Calculated properties

Formula  Symmetry  System  Method  Remark  Result  lab value
Ga3AlP4  I212121  -  HSEsol+SOC  -  theoretical widest gap in the density of states around EF 2.144 eV; theoretical gap between the highest occupied and lowest unoccupied levels 2.144 eV  -
tetragonal ordered CdS₀.₈Se₀.₂  I-4  -  HSE  -  theoretical widest gap in the density of states around EF 1.986 eV; theoretical gap between the highest occupied and lowest unoccupied levels 1.986 eV  -
monoclinic Gd₂GeO₅  P2₁/c  Ta atom occupying a Ge lattice site (TaGe), 1 of 4 replaced  N12-SX  -  theoretical widest gap in the density of states around EF 5.049 eV; theoretical gap between the highest occupied and lowest unoccupied levels 0.000 eV  -
Ca4MgSe5  R-3m  neutral Se vacancy (site 2 of 3), 40-atom cell  HSE  -  theoretical widest gap in the density of states around EF 1.759 eV; theoretical gap between the highest occupied and lowest unoccupied levels 0.918 eV  -
tetragonal AgZn₂InS₄  I-42m  Cu atom occupying a Zn lattice site (CuZn), 1 of 10 replaced  HSE  -  theoretical widest gap in the density of states around EF 1.266 eV; theoretical gap between the highest occupied and lowest unoccupied levels 0.646 eV; total spin magnetic moment of the cell 1 Bohr magnetons; maximum spin magnetic moment on a single atom 0.491 Bohr magnetons  undoped Ag0.5In0.5ZnS2 (alloy): optical gap 1.95 eV (solid solution of ZnS and AgInS2)
benitoite-type BaSi₄O₉  -  Au atom occupying a Si lattice site (AuSi) (6-fold site), 1 of 8 replaced  mTASK  -  theoretical widest gap in the density of states around EF 4.491 eV; theoretical gap between the highest occupied and lowest unoccupied levels 1.220 eV  -
rhombohedral In₄Al₃P₇  R3m  neutral P-site vacancy (VP) (site 5 of 7), supercell of 42 atoms  HSE12s  doubtful  theoretical widest gap in the density of states around EF 0.304 eV; total spin magnetic moment of the cell 0.500 Bohr magnetons; maximum spin magnetic moment on a single atom 0.036 Bohr magnetons  -
monoclinic NaLa₂TlTe₄  P2/m  neutral Cu interstitial (Cuᵢ), supercell of 32 atoms  r²SCAN  -  theoretical widest gap in the density of states around EF 1.111 eV; theoretical gap between the highest occupied and lowest unoccupied levels 0.000 eV  -
CsNaHgS2  Cmme  Li substituting for Hg, 1 in 6  r2SCAN+rVV10  -  theoretical widest gap in the density of states around EF 2.660 eV; theoretical gap between the highest occupied and lowest unoccupied levels 0.000 eV  -
WMoS2Se2  P-6m2  -  B3LYP  -  theoretical widest gap in the density of states around EF 1.463 eV; theoretical gap between the highest occupied and lowest unoccupied levels 1.463 eV  WMoS2Se2 (alloy, P63/mmc): optical gap 1.74 eV (nanostructure, UV-Vis absorbance)
hexagonal La₃AgSnS₇  P6₃  I atom occupying a S lattice site (IS) (site 3 of 3), 1 of 28 replaced  DD-PBE0  -  theoretical widest gap in the density of states around EF 1.809 eV; theoretical gap between the highest occupied and lowest unoccupied levels 0.731 eV; total spin magnetic moment of the cell 1 Bohr magnetons; maximum spin magnetic moment on a single atom 0.182 Bohr magnetons  -
triclinic CaGe₂O₅  -  Se atom occupying an O lattice site (SeO) (site 3 of 5), dopant: Se, 5%  TASK  -  theoretical widest gap in the density of states around EF 3.773 eV; theoretical gap between the highest occupied and lowest unoccupied levels 3.773 eV  -